{"compound": "NbIr", "space_group": "P4/mmm", "experiment": "a = 2.85, c = 3.861 Å (diffraction)", "method": "DFT-LDA", "a [Å]": 2.824, "length of lattice vector c [Å]": 3.836}